Calculated properties

Formula & Space group & Case & Theory & Remark & Result & experiment \\
\hline
HfSTe & - & sheet, +0.5% biaxial strain in its plane & DFT-LDA & doubtful & density of states within about 0.2 eV of the Fermi level 0.257 states/eV per atom & - \\
W₂MoGeSi₅ & Cm & +1.5% biaxial strain in the (001) plane, other dimensions held & GGA-PBE & doubtful & density of states within about 0.2 eV of the Fermi level 0.115 states/eV per atom & - \\
MnP (manganese monophosphide) & P6₃/mmc & - & GGA-PBE & not the ground state & density of states within about 0.2 eV of the Fermi level 0.792 states/eV per atom; mean Fermi velocity 3.179 10⁵ m/s; spin polarisation near the Fermi level 4.18 %; largest spin moment on one atom 1.429 μB & MnP (Pnma): ordered moment = 1.3 μB (for Mn) \\
ordered CoGe₀.₅Si₀.₅ & P4/mmm & on the lattice of Ru2GeSi & GGA-PBE & - & density of states within about 0.2 eV of the Fermi level 0.622 states/eV per atom; mean Fermi velocity 3.299 10⁵ m/s; spin polarisation near the Fermi level -41.13 %; largest spin moment on one atom 0.735 μB & - \\
CoCu₃ & C2/m & - & GGA-PBEsol & - & density of states within about 0.2 eV of the Fermi level 0.816 states/eV per atom; mean Fermi velocity 3.015 10⁵ m/s; spin polarisation near the Fermi level -55.85 %; largest spin moment on one atom 1.378 μB & - \\
Co3GaN & Pm-3m & on the lattice of Cr3GaN & WC & - & density of states within about 0.2 eV of the Fermi level 0.608 states/eV per atom; spin polarisation near the Fermi level -28.30 %; largest spin moment on one atom 0.905 μB & - \\
TiCu & P6₃/mmc & - & GGA-PBE & - & density of states within about 0.2 eV of the Fermi level 1.105 states/eV per atom; mean Fermi velocity 2.878 10⁵ m/s & - \\
PtCo₃Ge₂Si₂ & Pm & +2% uniaxial strain along [001] & WC & - & density of states within about 0.2 eV of the Fermi level 0.362 states/eV per atom & - \\
NbWS₄ & P6̄m2 & - & GGA-PBE & - & density of states within about 0.2 eV of the Fermi level 0.420 states/eV per atom & - \\
Mg3Cd5 & P3m1 & - & GGA-PBEsol & - & density of states within about 0.2 eV of the Fermi level 0.354 states/eV per atom & - \\
HfNiSi₂ & P4/mmm & - & WC & - & density of states within about 0.2 eV of the Fermi level 0.459 states/eV per atom; mean Fermi velocity 5.137 10⁵ m/s & - \\
MoSiAs & P4/nmm & on the lattice of NbSiAs & GGA-PBEsol & - & density of states within about 0.2 eV of the Fermi level 0.609 states/eV per atom & - \\